Task: estimate the r²SCAN+U result for CsBa<sub>2</sub>Cr<sub>2</sub>F<sub>11</sub> (space group I4/mmm, #139).
Answer: bulk modulus 43 GPa

Task: estimate the r2SCAN meta-GGA result for the (10-11) surface of Ca2PH (space group R-3m) (remark: perhaps lowered by a distortion).
Answer: surface energy 0.49 J/m2

Task: estimate the HSE06 hybrid DFT result for Ag<sub>2</sub>HgSiTe<sub>3</sub>Se (space group Cm, #8).
Answer: computed least direct gap 0.93 eV

Q: What does r2SCAN meta-GGA give for La<sub>3</sub>Ni<sub>4</sub>Ge<sub>4</sub> (space group Immm, #71)?
A: The formation energy is -0.74 eV/atom.

Task: estimate the r2SCAN meta-GGA result for YHfF<sub>7</sub> (space group P2<sub>1</sub>, #4).
Answer: volume 15.3 Å³/atom

Task: estimate the the RPA on formation and cohesion (on r²SCAN's orbitals) result for HfZr<sub>2</sub>N<sub>4</sub> (space group Cmcm, #63) (remark: from hcp Zr).
Answer: formation energy by the RPA -1.63 eV per atom

Task: estimate the r2SCAN meta-GGA result for TaMn<sub>2</sub>B<sub>4</sub> (space group Immm, #71).
Answer: magnetic moment 0.67 μB/atom

Task: estimate the DD-r²SCANH with spin-orbit coupling result for ilmenite-type ZnTiO<sub>3</sub>.
Answer: excess of the least direct gap over the band gap by DD-r2SCANH 0.02 eV

Q: What does r2SCAN meta-GGA give for pyrochlore Dy<sub>2</sub>V<sub>2</sub>O<sub>7</sub> (111)?
A: The surface energy is 0.94 J/m2.

Q: What does r2SCAN meta-GGA give for Y<sub>10</sub>NiAl<sub>3</sub> (11-20) (space group P6<sub>3</sub>/mmc, #194)?
A: The surface energy is 1.13 J/m2.

Task: estimate the r²SCAN+rVV10 result for Sb(SH)S (space group Pnma, #62).
Answer: magnetic moment 0.00 μB/atom

Q: What does r2SCAN meta-GGA give for Sc4Ir7Ge6 (space group Im-3m)?
A: The shear modulus is 112 GPa and the Young's modulus is 282 GPa.

Q: What does r²SCAN+rVV10 give for Sn<sub>2</sub>Te<sub>3</sub> (space group R-3m, #166)?
A: The volume is 31.7 Å³/atom.

Q: What does r2SCAN meta-GGA give for Mn<sub>2</sub>PdB (space group Cmcm, #63)?
A: The bulk modulus is 132 GPa.

Task: estimate the r²SCAN+DMFT at 600 K with a fixed double counting result for Pr5Fe2B6 (space group R-3m) (remark: 4f levels left out).
Answer: magnetic ions' share of the states at the poorer edge of the gap by DMFT, taken as 0 if there is no gap or a wide band sets it 0.00 %

Q: What does r2SCAN meta-GGA give for SrO<sub>3</sub> (space group Aea2, #41)?
A: The magnetic moment is 0.00 μB/atom.

Task: estimate the r2SCAN meta-GGA result for La<sub>2</sub>Ni<sub>2</sub>Ge (space group Immm, #71).
Answer: density 7.69 g/cm³, energy above competing phases 54 meV/atom, cohesive energy 4.75 eV/atom and states at Fermi level 0.35 per eV per atom

Task: estimate the r2SCAN meta-GGA result for Heusler Co<sub>2</sub>MnSi.
Answer: formation energy -0.49 eV/atom
Measurements on it find a formation enthalpy of -169.6 kJ/mol, or -0.4394 eV/atom (powder, 298 K, high-temperature direct synthesis calorimetry).

Q: What does HSE06 hybrid DFT give for AlVO<sub>3</sub> (space group R-3, #148)?
A: The computed band gap is 3.02 eV.

Task: estimate the HSE06 hybrid DFT result for Ba3Ag4As4 (space group Immm).
Answer: computed band gap 0.00 eV

Q: What does r2SCAN meta-GGA give for Ga<sub>2</sub>SiS (space group I-42d, #122)?
A: The density is 3.85 g/cm³, the energy above competing phases is 51 meV/atom and the cohesive energy is 3.66 eV/atom.

Task: estimate the the RPA on formation and cohesion (on r²SCAN's orbitals) result for BaIBr (space group Pnma).
Answer: cohesive energy by the RPA 3.77 eV per atom and formation energy by the RPA -2.39 eV per atom

Task: estimate the r2SCAN meta-GGA result for CdSnSb<sub>2</sub> (110) (space group I-42d, #122).
Answer: ionization potential 4.79 eV

Q: What does r2SCAN meta-GGA give for delafossite CuTaN<sub>2</sub> (space group R-3m, #166)?
A: The volume is 12.4 Å³/atom.
When CuTaN2 (R-3m) is measured, the volume is 12.38 Å³/atom (293 K, diffraction).

Task: estimate the r2SCAN meta-GGA result for ScTi5N6 (space group C2/m).
Answer: bulk modulus 281 GPa

Q: What does rev-vdW-DF2 give for Sc2PbS (space group P63/mmc)?
A: The density is 6.49 g/cm³, the energy above competing phases is 5 meV/atom and the states at Fermi level is 0.60 per eV per atom.

Task: estimate the HSE06 hybrid DFT result for wurtzite BP (space group P6<sub>3</sub>mc, #186).
Answer: computed least direct gap 3.62 eV
As measured, BP (F-43m) has a smallest direct gap of 4.25 eV (film, photo- and electroreflectance).

Q: What does r2SCAN meta-GGA give for PdNb3S6 (space group P6322)?
A: The formation energy is -1.14 eV/atom.

Q: What does r2SCAN meta-GGA give for Sc<sub>2</sub>SnSb (space group Cmcm, #63)?
A: The density is 5.56 g/cm³, the energy above competing phases is 23 meV/atom, the cohesive energy is 4.35 eV/atom and the states at Fermi level is 0.375 per eV per atom.

Task: estimate the r2SCAN meta-GGA result for Ca<sub>2</sub>H<sub>3</sub>Br (0001) (space group P-3m1, #164).
Answer: surface energy 0.48 J/m2

Task: estimate the r2SCAN meta-GGA result for cubic perovskite SrSnO<sub>3</sub>.
Answer: computed band gap 2.20 eV
As measured, SrSnO3 (orthorhombic, Pnma) has an optical gap of 3.88 eV (powder, UV-Vis reflectance).

Task: estimate the r2SCAN meta-GGA result for TiCu<sub>2</sub>P (001) (space group I4<sub>1</sub>/amd, #141).
Answer: surface energy 1.42 J/m2